Calculated properties

When MgAl₂S₄ (#121) is calculated with GW (G0W0 from HSE06), the calculated band-gap energy is 5.02 eV. As measured, MgAl2S4 (Pnma) has a band gap of 4.33 eV (single crystal, 13 K, optical absorption).

We ran r2SCAN meta-GGA on the (100) facet of BiF₃ (#62) (13.0 Å film) and found that its calculated band-gap energy is 4.88 eV.

When EuCa₂Pb₄ (#71) is calculated with DFT (PBEsol), the calculated band-gap energy is 0.00 eV.

When Hf₄MoWSi₄ (#83) is calculated with OFR2, the calculated band-gap energy is 0.00 eV.